Simulation summary

MoReS6 (P4/m), at 8 GPa by DFT (PBEsol) -> average volume per atom 19.1 A^3/atom
Ba2GdSbO6 (Fm-3m) by PBE+U -> highest spin magnetic moment among all atomic sites 6.830 μB
Pt5Se4 (P2_1/c) by optB88-vdW -> N(E) within ~0.4 eV of EF 0.334 states/eV per atom
LaH2F (P6/mmm) by DFT (PBEsol) -> min. optical phonon freq. at Γ (imag. as negative) 52.65 cm^-1, mean high-frequency relative permittivity 3.972
YPt2Sb2 (I4/mmm) by MS2 (remark: doubtful: it includes the strain energy of another functional's geometry) -> ΔEf -0.61 eV per atom
rock salt lanthanum antimonide (Fm-3m) by DFT (PBEsol) -> density 6.440 g/cc, avg. NN distance rNN 3.227 angstrom, cell parameter a 6.454 angstrom, Sb-site bond length averaged over the 6 nearest neighbours 3.227 angstrom [measured: a = 6.499 Å (NaCl type, single crystal, 298 K)]
PtFe (P4/mmm) by r²SCAN+rVV10 -> total magnetic moment per atom 1.61 μB/atom [measured: Fe0.5Pt0.5 (alloy, Fm-3m): saturation moment per atom 1.48 μB (4.2 K, magnetization)]
HfMnB (P-62m) by DFT (PBE) (remark: doubtful: it includes the strain energy of another functional's geometry) -> ΔEf -0.53 eV per atom
CdHgSTe (P3m1), ε_biax = -2% in the (0001) plane by Stillinger-Weber (force field) -> min. optical phonon freq. at Γ (imag. as negative) 55.81 cm^-1
Sc2InGaO6 (Cm), (001) in-plane biaxial strain of +2.4%, no out-of-plane cell relaxation by SevenNet-0+D3(BJ) (machine-learned potential) -> energy relative to the unstrained structure 13.18 meV per atom, mean biaxial stress (tension positive) 6.696 GPa
TiSnS4 (I-4m2) by DFT (PBEsol) -> average volume per atom 23.6 A^3/atom
CdMnPI (Cm), ε_biax = +2% in the (001) plane by DFT (PBEsol) -> cell parameter a 6.756 angstrom, b-axis length 4.022 angstrom, density 5.534 g/cc, avg. NN distance rNN 2.489 angstrom, maximum distance from P to its first-shell neighbors 2.560 angstrom
La2NiO4 (Fmmm) by r2SCAN meta-GGA -> cell parameter a 5.476 angstrom, b-axis length 5.478 angstrom, lattice parameter c 12.49 angstrom, density 7.099 g/cc, avg. NN distance rNN 2.129 angstrom [measured: density 7.02 g/cm³ (powder, 298 K, from literature cell parameters, X-ray density)]
Ga3AlN4 (P3m1), under uniaxial strain of +0.8% in the [0001] direction by LAK -> average volume per atom 11.5 A^3/atom
Li2HgBi (F-43m) by DFT (PBE) -> N(E) within ~0.2 eV of EF 0.605 states/eV per atom, average band velocity magnitude at EF 5.100 10⁵ m/s
rhombohedral antimony (R-3m), ε_biax = +1% in the (0001) plane by SevenNet-0 (machine-learned potential) -> energy relative to the unstrained structure 1.140 meV per atom, mean biaxial stress (tension positive) 0.558 GPa
gamma-C2S by PET-MAD-S 1.6 (machine-learned potential) -> average volume per atom 13.7 A^3/atom [measured: volume 13.72 Å³/atom (diffraction)]
Ni3ZnN (Pm-3m), at the lattice parameters of Mn3ZnN by DFT-LDA -> total magnetic moment per atom 0.00 μB/atom
C15 ScAl2 (Fd-3m) by WC -> N(E) within ~0.2 eV of EF 0.614 states/eV per atom
indium (P6/mmm) by RPBE+D3 -> N(E) within ~0.2 eV of EF 0.588 states/eV per atom, average band velocity magnitude at EF 12.49 10⁵ m/s
AgB (P6_3/mmc) by PET-OMAD-S (machine-learned potential) -> average volume per atom 12.2 A^3/atom
antimony tritelluride, 2D sheet, in-plane εxx = εyy = -1.5% by DFT-LDA -> ionization potential (IP) 4.98 eV
GeCO4 (P4/nbm) by DFT-LDA -> N(E) within ~0.4 eV of EF 0.152 states/eV per atom
Au2MnF6 (P4_2/mnm) by PBE+U -> ΔEf -1.69 eV per atom